Calculated properties

| Crystal | Symmetry | Case | Method | Remark | Result | experimental value |
|---|---|---|---|---|---|---|
| YBe$_{3}$O$_{3}$F$_{3}$ | R3, no. 146 | - | hybrid DFT (HSE06) | - | theoretical E$_{g}$^dir 7.14 eV; theoretical energy gap including spin-orbit interaction 7.13 eV | - |
| Cu$_{2}$BeGeS$_{4}$ | I$\bar{4}$2m, no. 121 | - | hybrid DFT (HSE06) | - | theoretical band gap 1.6 eV | - |
| barium orthotellurate | Cc, no. 9 | - | an optimally tuned hybrid with spin-orbit coupling | - | theoretical band gap 5.9 eV | - |
| wurtzite GaAs | P63mc | temperature: 300 | r2SCAN+rVV10 | - | lattice contribution to the c-axis thermal conductivity at 300 K from Boltzmann transport theory at the r2SCAN level 37.81 W/(m K); increase in lattice thermal conductivity on isotopic purification at 300 K (dispersion-corrected r2SCAN) 2.0 % | GaAs (F-43m): thermal conductivity = 46 W/(m K) (typical value) |
| A-type gadolinium sesquioxide | - | - | hybrid DFT (HSE06) | - | theoretical E$_{g}$^dir 5.85 eV; theoretical energy gap including spin-orbit interaction 5.56 eV | Gd2O3 (C2/m): optical gap = 5.1 eV (roughly, at an unstated temperature, by electron energy-loss spectroscopy, on a thinned polycrystal); Gd2O3 (Ia-3): band gap = 5.3 eV (approximate) |
| Sr$_{2}$PbTi$_{4}$SnO$_{12}$ | Pmm2, no. 25 | - | DFT (r2SCAN) | - | net magnetization 0.0 μB/atom | - |
| Pb2Se11 | P21212 | - | hybrid DFT (HSE06) | - | theoretical band gap 1.8 eV | - |
| CaV2O4 | C2221 | - | r2SCAN+U | - | net magnetization 0.0 μB/atom | - |
| Rb$_{6}$Sn$_{2}$O$_{7}$ | P2$_{1}$, no. 4 | - | DFT (r2SCAN) | - | atomic volume 23 Å³/atom | - |
| CsCuO | Ibca, no. 73 | - | Boltzmann equation in the hybrid HSE06 | - | off-diagonal share of the lattice thermal conductivity at 300 K in an HSE06 BTE calculation 41.72 %; ratio of maximum to minimum directional lattice thermal conductivity at 300 K from the Boltzmann transport equation with HSE06 1.56; κ$_{L}$ along the lowest-κ direction at 300 K (HSE06, BTE) 0.33 W/(m K); HSE06 mean relative line width of the phonon modes at 300 K from the Peierls-Boltzmann equation 7.18 %; average lattice thermal conductivity at 300 K (HSE06) 0.43 W/(m K) | - |
| cubic boron monoarsenide | F$\bar{4}$3m, no. 216 | (210) face | DFT (r2SCAN) | may be polar | surface formation energy 1.8 J/m² | - |
| Co$_{5}$In$_{11}$ | P2/m, no. 10 | (110) face | DFT (r2SCAN) | - | vacuum work function 4.0 eV | - |
| ZnTe | Cmcm | - | r2SCAN+rVV10 | - | ω$_{p}$ (E ∥ a) 4.37 eV; plasma frequency along the b axis 2.65 eV; plasma frequency along the c axis 4.31 eV; maximum plasma frequency over all directions 4.37 eV | - |
| ordered Ag$_{3}$HgZr$_{0.5}$Ti$_{0.5}$Nb$_{3}$O$_{12}$ | R3, no. 146 | - | r2SCANh | - | net magnetization 0.0 μB/atom | - |
| rubidium bismuth double molybdate | P$\bar{3}$m1, no. 164 | - | a learned potential, harmonic, on a structure that the potential relaxed and DFT didn't | - | MLIP-predicted lowest ω$_{opt}$(Γ) (< 0 if imaginary) -46 cm⁻¹; maximum phonon frequency at Γ from a machine-learned interatomic potential (no NAC) 950 cm⁻¹; lowest phonon frequency at cell-doubling wavevectors from a machine-learning potential (negative if imaginary) -39 cm⁻¹; wavenumber of the largest imaginary mode from a machine-learned force field (written as negative, 0 if absent) -46 cm⁻¹; MLIP maximum phonon frequency 963 cm⁻¹ | - |
| Ni$_{2}$Te | P6$_{3}$/mmc, no. 194 | - | DFT (r2SCAN) | - | K$_{0}$ 124 GPa | - |
| GaPSe$_{4}$ | P$\bar{4}$2c, no. 112 | - | Boltzmann equation in r2SCAN+rVV10 | - | r2SCAN BTE coherent share of κ$_{lat}$ at 300 K 10.00 %; ratio of largest to smallest principal lattice thermal conductivity at 300 K from the phonon Boltzmann equation at the r²SCAN level 4.03; 300 K lattice thermal conductivity (LTC) in the lowest-κ direction from r2SCAN Boltzmann transport calculations 0.59 W/(m K); mean fractional phonon linewidth at T = 300 K from r²SCAN Boltzmann transport calculations 2.40 %; r2SCAN BTE lattice thermal conductivity at 300 K, averaged over x, y and z 1.79 W/(m K) | - |
| Ti$_{4}$MoAl | P3m1, no. 156 | - | DFT (r2SCAN) | - | ΔH$_{f}$ -0.2 eV per atom | - |
| titanium diberyllide | P6/mmm, no. 191 | non-spin-polarized | DFT (r2SCAN) | - | theoretical band gap 0.0 eV | TiBe2 (Fd-3m): band gap = 0 eV (a metal, no gap) |
| Mg13Cr3S16 | Im-3 | - | DFT (r2SCAN) | - | crystallographic density D$_{x}$ 2.95 g/cm3; signed distance to the hull of all other phases (positive above) 14 meV/atom; cohesive energy per atom 4.01 eV per atom | - |
| 3C-gallium monophosphide | - | - | r2SCAN with the gap of HSE06, with independent particles | - | maximum principal long-wavelength index of refraction 2.96; oscillator energy in the single-oscillator model of refractive index dispersion 5.3 eV | - |
| Cu$_{8}$Al$_{2}$Si | C2/m, no. 12 | (112) face | DFT (r2SCAN) | - | surface formation energy 1.3 J/m² | - |
| chalcopyrite zinc silicon diphosphide | I$\bar{4}$2d, no. 122 | - | HSE06 with spin-orbit coupling where it matters, over all directions | - | electron effective mass 0.35 m₀ | electron mass = 0.11 m_e (300 K, Hall effect) |
| Be$_{2}$SiS$_{4}$ | I$\bar{4}$2m, no. 121 | - | hybrid DFT (HSE06) | - | ΔH$_{f}$ -0.9 eV per atom | - |
| pyrochlore Hg$_{2}$Nb$_{2}$O$_{7}$ | - | - | DFT (r2SCAN) | - | shear modulus 75 GPa; tensile modulus 195 GPa | - |
| CsGaGe28P4 | F-43m | temperature: 300, bands: hse06, carriers: electrons, doping: 19 | AMSET without the carriers' screening of phonons (r2SCAN's bands fitted to HSE06's, with spin-orbit coupling) | - | n-type Seebeck coefficient S (10¹⁹ cm⁻³, 300 K, AMSET) -230 μV K⁻¹; (S²σ)_max (n-type, T = 300 K, AMSET) 40.7 μW/(cm K²); maximum n-type power factor along the best axis at 300 K (AMSET) 40.7 μW/(cm K²); ratio of the maximum n-type power factor along the best axis to the worst-axis power factor at the same carrier concentration (AMSET, 300 K) 1.0; peak dimensionless figure of merit for electron carriers at 300 K with an assumed phonon thermal conductivity κ$_{ph}$ 0.80 | - |
| Ca6Mg2O | Fm-3m | - | DFT (r2SCAN) | - | lowest principal value of ρ$_{e}$-ph at 300 K from r2SCAN with any correction for spin-orbit interaction 34.81 micro-ohm cm | - |
| wurtzite indium monoantimonide | - | - | r2SCAN+rVV10 | - | ΔH$_{f}$ -0.2 eV per atom | InSb (cubic, F-43m): formation enthalpy = -30.5 kJ/mol (298 K) |
| pyrochlore Y$_{2}$Mn$_{2}$O$_{7}$ | - | - | r2SCAN+U | - | maximum atomic magnetic moment μ$_{max}$ 2.71 Bohr magnetons; magnetic polarization J 0.57 T; energy gain of the FM state over the most stable alternative spin configuration 5 meV per magnetic atom | saturation moment per atom = 0.4818 μB (powder, 5 K, magnetization versus field) |
| CuAuSiTe$_{3}$ | Cc, no. 9 | - | DFT (r2SCAN) | - | shear modulus 24 GPa; tensile modulus 62 GPa | - |
| AgCu$_{2}$TaS$_{4}$ | P$\bar{4}$2m, no. 111 | - | hybrid DFT (HSE06) | - | theoretical band gap 2.7 eV | - |
| Nb$_{9}$O$_{8}$N | P4/mmm, no. 123 | - | DFT (r2SCAN) | - | atomic volume 13 Å³/atom | - |